Computed values

With PET-OMAD-S+D3(BJ) (machine-learned potential), we obtain for cubic caesium lead bromide a volume of 39 Å³ per atom. Measurements on it find a volume of 40.45 Å³/atom (diffraction). With PBEsol, we obtain for SnGeSi14 (space group R3) a volume of 19 Å³ per atom. Calculations on In6AsSb5 (space group Cm) with PET-OMat-S (machine-learned potential) yield a volume of 35 Å³ per atom. Calculations on L12 AuCu3 (space group Pm-3m, no. 221) with EAM (force field) yield a volume of 13 Å³ per atom. Measurements on AuCu3 (Pm-3m) find a volume of 13.08 Å³/atom (diffraction). Calculations on ST12 elemental silicon with r2SCAN yield a volume of 18 Å³ per atom. Experiment gives Si (Fd-3m) a volume of 20.02 Å³/atom (298 K, diffraction). With SCC-DFTB (tight binding), we obtain for metallic silver (space group Fm-3m, no. 225) a volume of 19 Å³ per atom. As measured, it has a volume of 16.87 Å³/atom (diffraction). With LDA, we obtain for Os2P2NCl (space group Pc, no. 7) a volume of 14 Å³ per atom. With MACE-MPA-0 (machine-learned potential), we obtain for NbTaCr2O8 (space group C222, no. 21) a volume of 13 Å³ per atom.